Calculated properties

Crystal, Symmetry, Case, Method, Remark, Result, lab value
LiIn, Fd-3m, -, r²SCAN+D3, -, unit-cell edge length a 6.763 Å, a = 6.789 Å (NaTl type)
rhombohedral barium orthovanadate, R-3m, -, revPBE, -, cell volume per atom 16.9 Å³ per atom, volume = 15.88 Å³/atom (diffraction)
monoclinic Li2In2SiSe6, Cc, lattice parameters and atomic positions from r2SCAN+rVV10, G0W0@r²SCAN, -, computed smallest direct gap 3.01 eV, band gap = 2.54 eV (powder)
orthorhombic ZrGeTe4, Cmc21, -, "HSE06, corrected for spin-orbit coupling", -, computed electronic band gap 0.81 eV, band gap = 0.5 eV (photoresponse onset)
orthorhombic chrome carbide, Pnma, -, vdW-DF-cx, -, bulk modulus 343 GPa, "bulk modulus = 319 GPa (polycrystal, ultrasonic interferometry)"
sulvanite Cu3NbSe4, P-43m, on the r2SCAN structure, LC-ωPBE, -, computed smallest direct gap 7.28 eV, "smallest direct gap = 2.45 eV (powder, optical absorption)"
calcium magnesium orthosilicate olivine, -, -, B3LYP, -, enthalpy of formation -3.24 eV per atom, "formation enthalpy = -528.7 kcal/mol (monticellite, single crystal, 298 K)"
tetragonal barium carbide, I4/mmm, -, HSEsol, -, computed smallest direct gap 3.29 eV, -
413 MAX phase AlTi4N3, -, -, revPBE+D3, -, enthalpy of formation -1.57 eV per atom, -
half-Heusler MnPtSn, F-43m, -, vdW-DF3-opt2, -, cell volume per atom 19.5 Å³ per atom, volume = 20.48 Å³/atom (diffraction)
chalcopyrite lithium indium telluride, I-42d, -, DFT-PBE, -, enthalpy of formation -0.63 eV per atom, -
monoclinic CeMoO4Cl, Pc, -, B3LYP, -, computed smallest direct gap 3.29 eV, -
orthorhombic cadmium stannate, Pbam, -, vdW-DF-cx, -, cell volume per atom 12.7 Å³ per atom, volume = 12.51 Å³/atom (diffraction)
ErVO4, I41/amd, -, r²SCAN+D4, 4f levels left out, computed smallest direct gap 3.34 eV, -
Cs2ZnSn3Se8, P212121, -, SCAN, -, computed smallest direct gap 1.56 eV, band gap = 2.12 eV (orthorhombic)
szomolnokite (FeSO4·H2O), C2/c, -, "PET-OMat, Reuss's bound at 300 K, on a structure that the potential relaxed and DFT didn't", -, bulk modulus 40 GPa, bulk modulus = 45.2 GPa (high-pressure XRD)
β-ruthenium tetraphosphide, -, at the r²SCAN equilibrium geometry, G0W0@r²SCAN, -, computed electronic band gap 1.63 eV, "band gap = 0.64 eV (h, triclinic, powder, 400 to 550 K, thermal gap, twice the resistivity activation energy, resistivity vs temperature)"
skutterudite LaRu4P12, -, -, DFT-PBEsol, -, elastic stiffness c33 316 GPa; elastic stiffness c44 107 GPa; elastic stiffness c66 107 GPa, -
rock salt niobium carbide, Fm-3m, -, optB86b-vdW, -, total magnetic moment per atom 0.00 Bohr magnetons per atom, -
InSb2Se4Br, C2/m, on the r2SCAN+rVV10 structure, DD-RSH-CAM with spin-orbit coupling, -, computed smallest direct gap 1.66 eV, band gap = 1.35 eV (UV-vis diffuse reflectance)
monoclinic lithium zirconate, -, -, revPBE+D3, -, cell volume per atom 9.8 Å³ per atom, -
hexagonal close-packed terbium, -, -, rev-vdW-DF2, 4f moments left out, total magnetic moment per atom 0.00 Bohr magnetons per atom, saturation moment per atom = 9.34 μB (extrapolated to 0 K)
rhombohedral samarium, -, -, revPBE, -, cell volume per atom 35.1 Å³ per atom, volume = 33.12 Å³/atom (diffraction)
tephroite (manganese orthosilicate), -, -, DFT (LDA), in its own antiferromagnetic order, total magnetic moment per atom 0.00 Bohr magnetons per atom, -